DFT results

* Rb2Sn2SbBi [Cm]: DFT-PBEsol cell volume per atom 38.8 Å³/atom
* ordered In0.25Ga0.75P0.5Sb0.5 [P-4m2]: DFT-PBEsol cell volume per atom 25.5 Å³/atom
* ordered Sn0.5Ge0.5 [C2/m], at 6 GPa: HSEsol cell volume per atom 25.6 Å³/atom
* antifluorite dimagnesium carbide, -1.5% biaxial strain in the (001) plane: r2SCAN+D4 cell volume per atom 12.8 Å³/atom
* Ca2AgAuP2 [C2/m]: DFT-r2SCAN cell volume per atom 20.8 Å³/atom
* Cu2In [R3m]: DFT-HSE06 cell volume per atom 16.1 Å³/atom
* Rb4HCl3 [Cmmm]: PET-MAD-S 1.6+D3(BJ) (machine-learned potential) cell volume per atom 33.6 Å³/atom
* In5GaN2P2As2 [P1]: DFT-r2SCAN cell volume per atom 21.7 Å³/atom
* MnCdTe2 [P-4m2]: PBEsol+U cell volume per atom 33.3 Å³/atom
* Cs2SeF2Cl4 [I4/mmm], +1.5% uniaxial strain along [110]: r2SCAN+SOC cell volume per atom 29.3 Å³/atom
* Ti4PN2S [P-6m2]: DFT-PBEsol cell volume per atom 11.8 Å³/atom
* ordered Mg0.5Zn0.5S [Pmn21]: DFT-PBEsol cell volume per atom 21.6 Å³/atom
* Zr2As [P-62m]: DFT-HSE06 cell volume per atom 19.6 Å³/atom
* HfV2N3 [P-6m2]: HSE12s cell volume per atom 9.3 Å³/atom
* Ca2AlTaO6 [Fm-3m]: SevenNet-0 (machine-learned potential) cell volume per atom 11.6 Å³/atom
* Cd2Hg2ZnS5 [R3m], -1.5% biaxial strain in the (0001) plane: DFT-PBEsol cell volume per atom 23.4 Å³/atom
* HfO2 [P42/nmc], -3% biaxial strain in the (110) plane: DFT-r2SCAN cell volume per atom 10.4 Å³/atom; vs observed: unstrained HfO2 (P21/c): volume 11.53 Å³/atom (diffraction)
* CsZnCuSe2 [Cmme]: DFT-r2SCAN cell volume per atom 27.7 Å³/atom
* ordered In0.25Ga0.75N [P-4m2], +2.25% uniaxial strain along [100]: DFT-PBEsol cell volume per atom 12.4 Å³/atom
* Mn3ZnC [Pm-3m]: mBEEF cell volume per atom 12.6 Å³/atom
* GdScO2 [R-3m], at 12 GPa: HISS cell volume per atom 16.0 Å³/atom
* YHfIr2Al [I-4m2]: AM05 cell volume per atom 19.2 Å³/atom
* Ag3TeO4F [P-43m]: SevenNet-0 (machine-learned potential) cell volume per atom 16.7 Å³/atom
* ordered PdAl0.75Ga0.25 [Im-3m]: DFT-r2SCAN cell volume per atom 14.3 Å³/atom
* tantalum tetraboride [P63/mmc]: HISS+SOC cell volume per atom 8.6 Å³/atom
* Ba3MoO6 [C2/m], +1% biaxial strain in the (010) plane: DFT-PBEsol cell volume per atom 16.6 Å³/atom
* CaGe3S4 [Pm]: r2SCAN+rVV10 (remark: doubtful: this method may have relaxed the cell to another structure than the given one) cell volume per atom 20.7 Å³/atom
* SrCu2Al [R-3m]: DFT-PBEsol cell volume per atom 20.6 Å³/atom
* Pd7Zn [Fm-3m]: r2SCAN+SOC cell volume per atom 14.7 Å³/atom
* Sb2Se3 [P21/m]: DFT (LDA) cell volume per atom 27.8 Å³/atom; vs observed: Sb2Se3 (Pnma): volume 27.09 Å³/atom (diffraction)
* Nb6InBi [Pm-3]: DFT-PBEsol cell volume per atom 18.5 Å³/atom
* Li2SrPbBi2 [P-3m1]: DFT-HSE06 cell volume per atom 28.0 Å³/atom